First-principles data

crystal & symmetry & system & experimental value & theory & result \\
\hline
wurtzite GaN & - & (10-10) plane strained biaxially by -2% & unstrained GaN (2H, P63mc): band gap = 3.39 eV (direct) & PBEsol+D3 & theoretical VBM–CBM gap 2.09 eV \\
ZnRh₂Ti & No. 225 & - & - & PBEsol & λ_e-ph 0.072; mean free path of electrons at 300 K 33.84 nm \\
Ca3Mg & P-6m2 & - & - & HSE06 & formation energy from the elements 0.05 eV/atom \\
cinnabar CdTe & P3121 & - & - & r2SCAN & wavenumber of the lowest-lying optical phonon at the Brillouin zone centre (negative if imaginary) 17.15 cm⁻¹ \\
CuRhTe₄ & No. 10 & uniaxial [100] strain of +0.8% & - & PBEsol+DMFT & largest long-lived d-shell local moment in the paramagnetic state 0.020 Bohr magnetons; max. d-shell μ_inst 1.145 Bohr magnetons; quasi-particle mass in units of the bare band mass 1.020 \\
Ga₂AgSbTe₂ & No. 119 & at the lattice parameters of AgGa₂AsTe₂ & - & LDA & wavenumber of the lowest-lying optical phonon at the Brillouin zone centre (negative if imaginary) 17.74 cm⁻¹ \\
Ga₂Rh₂Y & No. 69 & - & - & HSE06 & electronic density of states near the Fermi level (within about 0.4 eV) 0.384 states/eV per atom \\
Cu2Ga2Se3S & C2 & at 4 GPa & CuGaS0.5Se1.5 (alloy, I-42d) at ambient pressure: band gap = 1.87 eV (experimental value quoted from Samanta) & LAK & theoretical smallest direct gap 1.375 eV \\
TlIO₃ & No. 160 & - & - & PET-OMAD-S (machine-learned potential) & wavenumber of the lowest-lying optical phonon at the Brillouin zone centre (negative if imaginary) 48.64 cm⁻¹ \\
CoNb₃ & No. 223 & at the lattice parameters of Nb₃Rh & - & r2SCAN & spin polarisation of the electronic states near the Fermi level 8.26 %; maximum site-projected spin moment 1.380 Bohr magnetons \\
Sn₂Au & No. 58 & - & Sn2Au (Pbca): formation enthalpy = -10.14 kcal/mol (298.15 K) & PBEsol & formation energy from the elements -0.17 eV/atom \\
La₂OCl & No. 166 & - & - & PBEsol & ρ(300 K) 23.6 μΩ cm \\